RPBE gives B2 AlIr a cell volume per atom of 13.9 A^3/atom.
DFT (PBEsol) gives SnO2 (space group P3221) a cell volume per atom of 16.5 A^3/atom. As measured, SnO2 (P42/mnm) has a volume of 11.91 Å³/atom (diffraction).